DFT results

Task: estimate the RPBE result for hexagonal diamond Si (P6_3/mmc, no. 194).
Answer: volume per atom 20.7 Å^3/atom
Experiment gives Si (Fd-3m) a volume of 20.02 Å³/atom (diffraction).

Q: What does r2SCAN give for NaLi2As (Fm-3m)?
A: The volume per atom is 16.5 Å^3/atom.

Q: What does r2SCAN give for NaPF6 (Fm-3m, no. 225) ((001) in-plane biaxial strain of +4.5%) (remark: doubtful)?
A: The volume per atom is 15.6 Å^3/atom.
When unstrained NaPF6 (Fm-3m) is measured, the volume is 13.79 Å³/atom (diffraction).

Q: What does MACE-MPA-0 (machine-learned potential) give for zinc-blende CdS ((110) in-plane biaxial strain of +0.75%)?
A: The volume per atom is 26.5 Å^3/atom.
When unstrained CdS (F-43m) is measured, the volume is 24.81 Å³/atom (diffraction).